Relaxed structures from a DFT study of As on F's site in AlF3 (R-3c)

They can include metastable forms and reference structures, such as a clean host or a free molecule. Learned potentials proposed many of the starting structures, and made any amorphous part.

A periodic cell (Al16AsF47, charge -2), relaxed in r2SCAN with forces of up to 0.33 eV/Å left:
64
Lattice="-4.884 -8.4593 0 -9.768 0 0 -4.884 -2.8198 -8.323" pbc="T T T"
Al -14.568 -2.858 -8.254
Al -9.774 -2.846 -8.313
F -13.593 -4.241 -7.649
F -9.355 -9.667 -7.546
F -14.242 -9.88 -7.267
F -16.071 -8.111 -7.305
F -11.162 -8.092 -7.292
F -13.627 -7.429 -7.302
F -8.751 -7.31 -7.313
F -11.704 -5.678 -7.288
F -6.876 -5.638 -7.308
F -8.706 -3.878 -7.286
F -11.165 -3.204 -7.285
F -6.277 -3.198 -7.281
Al -14.664 -8.463 -6.226
Al -9.675 -8.462 -6.233
Al -12.277 -4.299 -6.249
Al -7.298 -4.248 -6.241
F -13.127 -5.722 -5.258
F -15.657 -9.521 -5.201
F -10.865 -9.345 -5.223
F -13.246 -8.816 -5.179
F -15.105 -7.095 -5.176
F -10.222 -7.003 -5.235
F -8.363 -5.283 -5.225
F -5.984 -4.754 -5.178
F -10.774 -4.579 -5.203
F -7.684 -2.819 -5.205
As -3.853 -2.827 -5.208
F -8.246 -8.377 -5.141
Al -12.182 -9.855 -4.165
Al -7.394 -9.803 -4.155
Al -14.56 -5.64 -4.17
Al -9.782 -5.639 -4.18
F -11.762 -8.467 -3.095
F -6.822 -8.424 -3.117
F -13.639 -6.795 -3.09
F -8.746 -6.669 -3.1
F -11.193 -5.992 -3.105
F -6.281 -6.01 -3.115
F -9.361 -4.222 -3.14
F -11.169 -2.439 -3.116
F -6.279 -2.447 -3.126
F -8.711 -1.766 -3.125
F -4.47 -4.436 -2.859
F -3.825 -1.404 -2.755
Al -4.801 -2.786 -2.152
Al -12.2 -7.062 -2.069
Al -7.284 -7.058 -2.076
Al -9.775 -2.797 -2.094
F -5.891 -3.831 -1.059
F -8.338 -3.22 -1.086
F -10.223 -1.375 -1.111
F -13.176 -8.14 -1.037
F -8.34 -8.062 -1.001
F -5.889 -7.451 -1.026
F -10.762 -7.388 -1.035
F -12.593 -5.643 -1.04
F -7.695 -5.642 -1.038
F -10.763 -3.896 -1.05
F -3.411 -3.145 -1.043
F -5.34 -1.45 -0.97
Al -12.199 -4.222 -0.013
Al -7.283 -4.223 -0.006

A periodic cell (Al16AsF47, charge +1, atomic moments summing to 0.6 μB), relaxed in r2SCAN:
64
Lattice="-4.884 -8.4593 0 -9.768 0 0 -4.884 -2.8198 -8.323" pbc="T T T"
Al -9.777 -2.816 -8.292
F -13.587 -4.17 -7.599
F -11.116 -8.212 -7.373
F -11.593 -5.78 -7.377
F -16.053 -8.12 -7.316
F -13.584 -7.416 -7.263
F -8.741 -7.436 -7.31
F -6.912 -5.654 -7.297
F -8.735 -3.878 -7.287
F -6.221 -3.22 -7.251
F -14.245 -9.895 -7.239
F -11.238 -3.2 -7.242
F -9.156 -10.058 -7.024
Al -12.213 -4.488 -6.408
Al -14.661 -8.475 -6.244
Al -9.756 -8.376 -6.211
Al -7.327 -4.252 -6.249
F -13.213 -5.596 -5.322
F -15.758 -9.516 -5.206
F -10.78 -9.445 -5.203
F -13.257 -8.815 -5.176
F -15.154 -7.122 -5.167
F -10.271 -6.98 -5.241
F -8.377 -5.292 -5.238
F -5.898 -4.658 -5.202
F -10.88 -4.58 -5.19
F -7.67 -2.823 -5.204
As -3.696 -2.819 -5.198
F -8.331 -8.505 -5.077
Al -12.209 -9.854 -4.16
Al -14.642 -5.728 -4.194
Al -9.779 -5.627 -4.163
Al -7.328 -9.611 -3.994
F -4.272 -4.047 -3.381
F -9.361 -4.208 -3.167
F -11.235 -2.439 -3.163
F -6.216 -2.428 -3.16
F -11.797 -8.452 -3.11
F -13.628 -6.669 -3.094
F -8.699 -6.681 -3.142
F -11.171 -5.984 -3.092
F -8.732 -1.769 -3.121
F -6.709 -8.319 -3.025
F -6.235 -5.888 -3.033
F -3.814 -1.472 -2.802
Al -12.188 -7.044 -2.068
Al -9.775 -2.827 -2.114
Al -7.3 -6.988 -2.02
Al -4.866 -2.736 -2.027
F -5.87 -3.955 -1.17
F -10.265 -1.387 -1.151
F -10.784 -3.882 -1.077
F -8.33 -3.195 -1.068
F -13.237 -8.09 -1.043
F -8.333 -8.086 -1.016
F -10.785 -7.404 -1.01
F -12.627 -5.642 -1.042
F -7.821 -5.639 -1.04
F -3.462 -3.193 -1.046
F -5.878 -7.326 -0.904
F -5.382 -1.436 -0.932
Al -7.299 -4.292 -0.06
Al -9.752 -0.086 -0.055
Al -12.187 -4.241 -0.017
